Compound & Space group & experimental value & Functional & Mean atomic volume [Å^3/atom] \\
\hline
SrMn2O4 & P21/m & - & r2SCAN+U+rVV10 & 13.1 \\
Sr3Lu2O2F8 & C2/m & - & DFT (r2SCAN) & 14.8 \\
BaThO3 & Imma & BaThO3 (Pm-3m): volume = 17.98 Å³/atom (diffraction) & r2SCAN+rVV10 & 18.1 \\
NaMg3AlS5 & P1 & - & r2SCAN+rVV10 & 17.7 \\
LuIrGe & Pnma & volume = 17.65 Å³/atom (diffraction) & DFT-PBEsol & 17.4 \\
CuAuI2 & I-42d & - & r2SCAN+D3 & 29.7 \\
Mn2Ge3 & P-3m1 & - & DFT (r2SCAN) & 16.6 \\
Cs2LiVO4 & F-43m & Cs2LiVO4 (Cmc21): volume = 19.02 Å³/atom (diffraction) & DFT (r2SCAN) & 18.2 \\
C6H3N2Br5 & P1 & - & r2SCAN+D4 & 18.6 \\
CsAsF6 & P3m1 & - & PBE0 & 21.7 \\
Ag2SrSiS4 & I-42m & - & DFT-PBE & 22.4 \\
Tl4Sb2Te5 & R-3m & - & r2SCAN+rVV10 & 33.5 \\
NaGaH4 & P3121 & NaGaH4 (Cmcm): volume = 13.32 Å³/atom (diffraction) & DFT (r2SCAN) & 12.8 \\
NaAg5F4 & I4mm & - & hybrid DFT (HSE06) & 19.3 \\
BiHgOSeF & P4/nmm & - & optB86b-vdW & 20.6 \\
In2AlI7 & P1 & - & DFT-PBEsol & 43.2 \\